formula; space group; system; theory; remark; result; lab value
MnGa2SbO8; Cmmm; at a pressure of 5 GPa; PET-OMat-S (machine-learned potential); -; cell volume per atom 10 Å³/atom; -
MgCd2Zn3Te6; P3m1; -; DFT-HSE06; -; cell volume per atom 32 Å³/atom; -
BaB2GeO6; R-3; -; DFT-r2SCAN; -; "elastic stiffness c33 117.2 GPa; elastic stiffness c44 36.35 GPa; Poisson's ratio (Voigt–Reuss–Hill average) 0.310; longitudinal sound velocity vl (polycrystalline) 6.471 km s⁻¹; isotropic aggregate VS 3.395 km s⁻¹; elastic-constant Debye temperature TD 497.3 K"; -
Ba2SeH2; I4/mmm; +1.6% strain applied along the [100] axis; WC; doubtful; hole eff. mass (directional harmonic avg.) 2.034 m₀; -
Sm2CrMoO8; I-4m2; +1.5% uniaxial strain along [001]; DFT-PBEsol; -; "DOS within ~0.4 eV of EF 1.377 states/eV per atom; spin polarization ratio near the Fermi energy 97.86 %; maximum local spin moment 5.285 Bohr magnetons; strain energy 1.799 meV atom⁻¹; uniaxial stress (tension positive) 2.567 GPa"; -
HfW4Si3C8; P3m1; ε_biax = +3% in the (0001) plane; DFT-r2SCAN; -; cell volume per atom 13 Å³/atom; -
LaY2O4; Cmcm; +1.5% (001) biaxial strain, out-of-plane dimension fixed; HISS; -; "strain energy 7.467 meV atom⁻¹; average in-plane stress (σxx + σyy)/2 (tensile > 0) 5.316 GPa"; -
Sr2Hg3ZnGa4; P-4m2; -; DFT-PBEsol; -; "volumetric mass density 8.354 g/cm^3; mean NN distance 2.800 Å; lattice constant a 4.437 Å; lattice constant c 11.32 Å; average first-shell bond length around the Hg site 2.692 Å"; -
Mo2O2ICl7; P1; +1.5% (100) biaxial strain, out-of-plane dimension fixed; DFT-HSE06; -; calculated band-gap energy 1.3 eV; -
C8H10; Pbca; ε_biax = -4.5% in the (100) plane; rVV10; -; lowest zone-center optical phonon frequency (negative if imaginary) 21.48 cm^-1; -
anti-CdI2-type dititanium monoxide; P-3m1; -; DFT-HSE06; -; E_form -1.9 eV per atom; -
V4FeSe4; I4/m; -; DFT-r2SCAN; doubtful; cell volume per atom 17 Å³/atom; -
Na2LiFeH6; P-3m1; parallel spins; MS-PBEl; -; net magnetic moment μ 0.1 μ_B/atom; -
KTlCl2; R-3m; -; SevenNet-0 (machine-learned potential); -; K0 17 GPa; -
Hg3Zn4Te7; R3m; R3m configuration, 43% heteroatomic pairs; DFT-r2SCAN; -; E_form -0.4 eV per atom; -
K2In2S3Te; C2; -; HSEsol; -; calculated lowest direct band-gap energy E_dir 2.678 eV; -
LaPtAu2; C2/c; at 4.5 GPa; DFT-PBEsol; -; DOS within ~0.2 eV of EF 0.443 states/eV per atom; -
SbAsTe3; Pm; Pm configuration, 50% heteroatomic pairs; DFT-PBEsol; -; configurational energy (P21/m ordering taken as zero) -0.183 meV atom⁻¹; -
Al4BSb5; I-4m2; -; PET-OMAD-S (machine-learned potential); -; "G_VRH 30.88 GPa; modulus of elasticity (Hill average) 78.27 GPa; elastic stiffness c11 98.55 GPa; elastic stiffness c12 22.28 GPa; elastic stiffness c13 42.91 GPa; elastic stiffness c33 92.37 GPa"; -
carbon oxysulfide (COS); R3m; at a pressure of 3 GPa; HSE06+D3; -; "calculated lowest direct band-gap energy E_dir 5.855 eV; hole eff. mass (directional harmonic avg.) 2.684 m₀"; -
C4O2S4; P21/c; at 1 GPa; HSE06+D3; -; "calculated lowest direct band-gap energy E_dir 3.526 eV; hole eff. mass (directional harmonic avg.) 3.224 m₀"; -
antimony(V) chloride (SbCl5); P6_3/mmc; at a pressure of 1 GPa; vdW-DF-cx; -; electron band mass 0.42 m₀; -
A15 triniobium germanide; -; ε_biax = -1.5% in the (111) plane; DFT-r2SCAN; -; cell volume per atom 17 Å³/atom; unstrained Nb3Ge (Pm-3n): volume = 17.25 Å³/atom (diffraction)
VSn2S4Se2; P-3m1; -; HSE06+D3(BJ); doubtful: it includes the strain energy of another functional's geometry; E_form -0.6 eV per atom; -